Simulation summary

As measured, unstrained Al5C3N (P63mc) has a volume of 11.22 Å³/atom (diffraction). When Al5C3N (P63mc) (under biaxial strain of -1% in the (0001) plane) is calculated with PBEsol, the volume is 11.1 Å³/atom.